r2SCAN+D3(BJ)-ATM predicts that Sb substituting for Bi in SrBiNO5 (space group P1) (1 in 4) has a computed widest gap in the density of states around E_F of 2.095 eV and a computed E_gap (HOMO-LUMO) of 2.095 eV.
r2SCAN50 gives Na3LaCl6 (space group R-3, no. 148) a computed widest gap in the density of states around E_F of 9.703 eV and a computed E_gap (HOMO-LUMO) of 9.703 eV.
M11 gives a neutral Br_i center in ZrBr2I2 (space group C2/c, no. 15) (30-atom supercell) (remark: doubtful) a computed widest gap in the density of states around E_F of 5.364 eV.
DD-RSH-CAM gives a Ti_Ni center in NiTa2O6 (space group P42/mnm, no. 136) (site fraction 1/4) (remark: doubtful: the moment doesn't fit the electron count, so bands are partly filled on this k-mesh) a computed widest gap in the density of states around E_F of 2.319 eV, a computed E_gap (HOMO-LUMO) of 0.000 eV, a total spin magnetic moment of the cell of 6.5 Bohr magnetons and a maximum spin magnetic moment on a single atom of 1.826 Bohr magnetons.
r2SCAN+D3(BJ)-ATM gives a neutral F_i center in CaF2 (space group Pnma, no. 62) (48-atom supercell) a computed widest gap in the density of states around E_F of 6.244 eV and a computed E_gap (HOMO-LUMO) of 2.290 eV. In experiments on undoped CaF2 (fluorite, Fm-3m), the band gap is 12.0 eV.
HSE06 hybrid DFT gives Fr5RbH2Cl4 (space group Cm, no. 8) (near pair) a computed widest gap in the density of states around E_F of 3.631 eV, a computed E_gap (HOMO-LUMO) of 3.631 eV and a binding energy E_b of the defect pair (negative for attraction) of -0.018 eV.
DFT (PBEsol) predicts that Sn substituting for Sb in La3Mn2Sb3O14 (space group R-3m) (1 in 6) (remark: doubtful) has a computed widest gap in the density of states around E_F of 0.467 eV.
HISS predicts that chalcopyrite CuAlTe2 has a computed widest gap in the density of states around E_F of 2.667 eV and a computed E_gap (HOMO-LUMO) of 2.667 eV. Experiment gives CuAlTe2 (I-42d) a band gap of 2.06 eV.
DD-r2SCANH gives a Ba_Cs center in ordered Cs0.5Rb0.5ZnP (space group P-3m1, no. 164) (site fraction 1/4) a computed widest gap in the density of states around E_F of 1.016 eV and a computed E_gap (HOMO-LUMO) of 0.000 eV.
HISS gives HfV2O7 (space group Pa-3, no. 205) a computed widest gap in the density of states around E_F of 5.041 eV and a computed E_gap (HOMO-LUMO) of 5.041 eV.
HSE06 hybrid DFT predicts that a N_O center (next to 3 Sc) in BaSc2O4 (space group Cmcm, no. 63) (site fraction 1/24) has a computed widest gap in the density of states around E_F of 2.397 eV, a computed E_gap (HOMO-LUMO) of 2.397 eV, a total spin magnetic moment of the cell of 1 Bohr magnetons and a maximum spin magnetic moment on a single atom of 0.548 Bohr magnetons.
HSE06 hybrid DFT gives a neutral V_Cl center (2-fold site) in a sheet of AgAuCl4 (36-atom supercell) a computed widest gap in the density of states around E_F of 1.865 eV, a computed E_gap (HOMO-LUMO) of 1.865 eV, a total spin magnetic moment of the cell of 1 Bohr magnetons and a maximum spin magnetic moment on a single atom of 0.392 Bohr magnetons.
HSE12s predicts that MgCN2 (space group I-42d, no. 122) has a computed widest gap in the density of states around E_F of 5.470 eV and a computed E_gap (HOMO-LUMO) of 5.470 eV.
B3LYP gives In2AlBP4 (space group Amm2, no. 38) a computed widest gap in the density of states around E_F of 1.409 eV and a computed E_gap (HOMO-LUMO) of 1.409 eV.
DFT (PBEsol) gives F substituting for O (next to 2 Cd, 2 Mg and 2 Zn) in MgCdZn2O4 (space group Cmmm) (1 in 16) a computed widest gap in the density of states around E_F of 0.689 eV and a computed E_gap (HOMO-LUMO) of 0.000 eV.
HSE06 hybrid DFT predicts that a neutral V_Cl center (4-fold site) in CsPb2Cl5 (space group Immm, no. 71) (32-atom supercell) has a computed widest gap in the density of states around E_F of 2.633 eV, a computed E_gap (HOMO-LUMO) of 1.026 eV, a total spin magnetic moment of the cell of 1 Bohr magnetons and a maximum spin magnetic moment on a single atom of 0.164 Bohr magnetons. Experimentally, CsPb2Cl5 (I4/mcm) has an optical gap of 4.27 eV (from a direct Tauc plot, at an unstated temperature, by optical absorption, on a thin single-crystal plate).
HSE06 hybrid DFT predicts that Hg2SiS4 (space group I-4, no. 82) has a computed widest gap in the density of states around E_F of 2.328 eV and a computed E_gap (HOMO-LUMO) of 2.328 eV.
B3LYP predicts that an In_Gd center (site 1 of 2) in cubic Gd2O3 (site fraction 1/16) has a computed widest gap in the density of states around E_F of 4.994 eV, a computed E_gap (HOMO-LUMO) of 4.994 eV, a total spin magnetic moment of the cell of 105 Bohr magnetons and a maximum spin magnetic moment on a single atom of 6.914 Bohr magnetons. When undoped Gd2O3 (Ia-3) is measured, the band gap is 5.2 eV.
DFT (PBEsol) predicts that a Cl_O center (site 5 of 8) in Mg2Sc3GaO8 (space group Cm, no. 8) (site fraction 1/16) has a computed widest gap in the density of states around E_F of 3.249 eV and a computed E_gap (HOMO-LUMO) of 0.000 eV.
HSE06 hybrid DFT predicts that a Sc_Zr center in Tl2ZrBr6 (space group R-3, no. 148) (site fraction 1/4) has a computed widest gap in the density of states around E_F of 3.411 eV and a computed E_gap (HOMO-LUMO) of 0.000 eV.
HSE06 hybrid DFT gives a Pb_Cd center in ordered Cd0.5Hg0.5Te (space group I-42d, no. 122) (site fraction 1/8) (remark: doubtful: the step to a band edge, which was taken from another method's bands, may not hold here) a computed widest gap in the density of states around E_F of 0.503 eV and a computed E_gap (HOMO-LUMO) of 0.503 eV.
SCAN gives Pb3Se2Te (space group P-3m1, no. 164) a computed widest gap in the density of states around E_F of 0.687 eV and a computed E_gap (HOMO-LUMO) of 0.687 eV.
rVV10 gives zinc-blende CdS (space group F-43m, no. 216) a computed widest gap in the density of states around E_F of 0.852 eV and a computed E_gap (HOMO-LUMO) of 0.852 eV. As measured, it has a band gap of 2.41 eV (cubic).
HISS gives KSrNb2O6F (space group Immm, no. 71) a computed widest gap in the density of states around E_F of 4.197 eV and a computed E_gap (HOMO-LUMO) of 4.197 eV.